Calculated properties

1. rock-salt cadmium selenide, +1% biaxial strain parallel to (001): r²SCAN mean atomic volume 23.3 Å³/atom [experiment: unstrained CdSe (P63mc): volume = 28.05 Å³/atom (diffraction)]
2. TiYGe (P4/nmm): MS0 density of states within about 0.2 eV of the Fermi energy 0.933 states/eV per atom
3. GaAlCaSe4 (Ama2): r²SCAN mean atomic volume 25.4 Å³/atom
4. pyrite-type SiN2, uniaxial strain ∥ [111]: -1%: N12 (remark: without LO-TO splitting) maximum zone-center phonon frequency (no LO-TO splitting) 1039 1/cm
5. MnPSe (Pmn21): HSE06 calculated lowest direct band-gap energy E_dir 0.740 eV, hole effective mass (harmonic mean over directions) 0.583 m₀
6. W2IrCo (I4/mmm): r²SCAN (remark: without LO-TO splitting) maximum zone-center phonon frequency (no LO-TO splitting) 240 1/cm
7. TiMnRhSn (F-43m): PBEsol bulk modulus B 204 GPa
8. NbTaLi2O4 (P-3m1), superlattice period 2 + 2: PBEsol m_e* 2.30 m₀